Compound & Symmetry & System & Method & Volume [Å³/atom] & experiment \\
\hline
monoclinic Mg2BN2Cl & C2/c & - & r²SCAN & 14.9 & Mg2BN2Cl (Pbca): volume 14.26 Å³/atom (diffraction) \\
triclinic SrBC2Cl & P1 & - & r²SCAN & 17.6 & - \\
orthorhombic U3Fe2Si7 & Cmmm & - & GGA-PBE & 16.2 & volume 16.44 Å³/atom (diffraction) \\
tetragonal K2PtI6 & P4/mnc & - & r²SCAN+rVV10 & 37.0 & volume 37.90 Å³/atom (diffraction) \\
Tc2N & Pnnm & no spin & GGA-PBE & 11.6 & - \\
rokühnite (FeCl2·2H2O) & - & - & r²SCAN+rVV10 & 11.9 & volume 12.06 Å³/atom (diffraction) \\
LiMnO2 & Pmmn & - & r²SCAN & 9.1 & volume 9.17 Å³/atom (diffraction) \\
Y2In3Sn3 & Pmmm & - & r²SCAN & 25.3 & - \\
CsFePO4 & Pnma & - & r²SCAN+rVV10 & 16.8 & - \\
Sr2LaOsO6 & P21 & - & r²SCAN & 14.7 & - \\
monoclinic CuFeS2 & P2_1/c & - & r²SCAN & 18.5 & CuFeS2 (I-42d): volume 18.22 Å³/atom (diffraction) \\
CoFe2Se4 & P2/c & - & r²SCAN & 23.8 & - \\
triclinic LiCuMn3O12 & P1 & - & GGA-PBE & 17.7 & - \\
Rb2K7Cl9 & Amm2 & - & r²SCAN+rVV10 & 34.8 & - \\
tetragonal Ni2IrSi & I4/mcm & - & r²SCAN & 11.7 & - \\
hexagonal Ni2SnTe & P-6m2 & - & r²SCAN & 17.4 & - \\
rhombohedral MgSi(OH)6 & R3 & - & r²SCAN+D3 & 6.9 & - \\
monoclinic Be3SiO5 & P2_1 & - & r²SCAN & 8.5 & - \\
trigonal CrMoCl6 & P-31m & - & HSE06 & 31.7 & - \\
orthorhombic Lu2Se3 & Fddd & - & GGA-PBEsol & 26.0 & - \\
tetragonal PrRh2Si2 & I4/mmm & - & GGA-PBE & 17.4 & - \\
monoclinic MnCr2TeS3 & Cm & - & r²SCAN & 19.6 & - \\
orthorhombic FeMo2O4 & Cmcm & - & r²SCAN+U & 11.2 & - \\
CrO2 & Pnma & - & r²SCAN & 10.3 & CrO2 (P42/mnm): volume 9.50 Å³/atom (diffraction) \\
hexagonal AlNbN2 & P6_3mc & - & r²SCAN & 10.7 & - \\
hexagonal Sc3Ru3SiAs2 & P-62m & - & r²SCAN & 15.8 & - \\
triclinic CrMoF5 & P-1 & - & r²SCAN+U & 14.7 & - \\
tetragonal CsCo2O4 & I-4 & - & r²SCAN & 19.1 & - \\
wurtzite CdTe & P63mc & - & r²SCAN+rVV10 & 34.7 & CdTe (F-43m): volume 34.01 Å³/atom (diffraction) \\
tetragonal KAgSe & P4/nmm & - & HSEsol & 25.2 & volume 25.84 Å³/atom (diffraction) \\
monoclinic ZnS2O7 & C2 & - & r²SCAN & 12.0 & - \\
orthorhombic LiNiPtGe & Pmmm & - & r²SCAN & 12.6 & - \\